Within r2SCAN+rVV10, MoGe2P6 (P-1) is found to have a bulk modulus of 122 GPa. BaCa2MnPHF4 (P4/nmm) was studied in r2SCAN, where its bulk modulus equals 66 GPa. Mg3RuO5 (Cmc21) was studied in r2SCAN (remark: the magnetic order is undecided), where its magnetic moment equals 0.22 μB/atom. BaInGaO4 (I-4) was studied in r2SCANh, where its theoretical least direct gap equals 3.70 eV, its theoretical band gap with spin-orbit coupling equals 3.70 eV, its density equals 5.30 g/cm³ and its energy above competing phases equals 165 meV/atom. Within r2SCAN+U, CoHf2O5 (P63/mmc) is found to have a formation energy of -3.06 eV/atom. VZr2Si (I4/mmm) was studied in r2SCAN, where its density equals 5.36 g/cm³, its energy above competing phases equals 310 meV/atom, its cohesive energy equals 5.49 eV/atom and its states at Fermi level equals 0.58 per eV per atom. Within r2SCAN, IrBaO4 (P-1) is found to have a density of 6.62 g/cm³, an energy above competing phases of 71 meV/atom and a cohesive energy of 5.00 eV/atom. Within r2SCAN, CoMnNa2H6 (Fm-3m) is found to have a density of 3.07 g/cm³, an energy above competing phases of 67 meV/atom, a cohesive energy of 2.58 eV/atom and a states at Fermi level of 0.05 per eV per atom. Sc2LaGe3 (Cmcm) was studied in r2SCAN (remark: the magnetic order is undecided), where its magnetic moment equals 0.08 μB/atom. Ni2SnO5 (P2/m) was studied in r2SCAN+U+rVV10 (remark: the magnetic order is undecided), where its largest atomic moment equals 1.66 μB, its magnetisation equals 0.03 T and its lead of parallel spins over the best other order equals -101 meV per magnetic atom. Cs8O5N9SeF (P1) was studied in r2SCAN+rVV10, where its volume equals 23.4 Å³/atom. Within r2SCAN, Zn3CuO3 (Pm) is found to have a magnetic moment of 0.00 μB/atom. Within r2SCAN, L21 GaCrCo2 is found to have a magnetic moment of 0.78 μB/atom. Measurements on GaCrCo2 (Fm-3m) find a saturation moment per atom of 0.7525 μB. LiCsCl2 (P4/nmm) was studied in PBE0, where its magnetic moment equals 0.00 μB/atom. Fr3(TeO3)At (P3) was studied in r2SCANh, where its theoretical least direct gap equals 4.66 eV, its theoretical band gap with spin-orbit coupling equals 4.00 eV, its density equals 5.34 g/cm³ and its energy above competing phases equals 40 meV/atom. Within r2SCAN+rVV10, Ni2GeTe5 (P-3m1) is found to have a volume of 23.9 Å³/atom. Ni6CoLa12 (Im-3) was studied in r2SCAN, where its magnetic moment equals 0.05 μB/atom. Within r2SCAN+rVV10, FeY2S5 (Pnnm) is found to have a volume of 19.4 Å³/atom. BaAu2As2O8 (P-1) was studied in r2SCAN, where its theoretical band gap equals 1.50 eV. Within r2SCAN, Co8FeBaSi4 (I4/mcm) is found to have a largest atomic moment of 2.63 μB, a magnetisation of 0.77 T, a size of the spin polarisation at Fermi level of 37 % and a lead of parallel spins over the best other order of 26 meV per magnetic atom. Within r2SCAN, MnLiSi2B12 (Pnma) is found to have a magnetic moment of 0.25 μB/atom. AgCuPO4 (C2/m) was studied in r2SCAN+rVV10, where its formation energy equals -1.51 eV/atom. Na2NiCoO4 (C2/c) was studied in r2SCAN, where its volume equals 9.4 Å³/atom. BeB4C2N2 (Pnma) was studied in r2SCAN, where its bulk modulus equals 169 GPa. Within r2SCAN, Co9MnTa6Si2 (P-3m1) is found to have a volume of 12.6 Å³/atom. Within r2SCAN+U, Mn-I boracite (F-43c) is found to have a formation energy of -2.49 eV/atom. NbBa3As3O (Pnma) was studied in r2SCAN, where its magnetic moment equals 0.00 μB/atom. potassium cyanide (C2/m) was studied in r2SCAN, where its formation energy equals -0.36 eV/atom. Experiment gives KCN (Fm-3m) a formation enthalpy of -113 kJ/mol, or -0.3904 eV/atom (298 K). Within r2SCAN+rVV10, TaBi2O5 (P-1) is found to have a formation energy of -2.09 eV/atom. Within r2SCAN, Li5Fe3Co2RuAs6 (Pmm2) is found to have a largest atomic moment of 2.80 μB, a magnetisation of 0.00 T, a size of the spin polarisation at Fermi level of 0.00 % and a lead of parallel spins over the best other order of -101 meV per magnetic atom. Within r2SCAN, In5Mn7Ta8 (Pmmm) is found to have a density of 11.70 g/cm³, an energy above competing phases of 31 meV/atom and a states at Fermi level of 0.31 per eV per atom. SnOHBr (P31) was studied in r2SCAN+rVV10, where its volume equals 23.4 Å³/atom.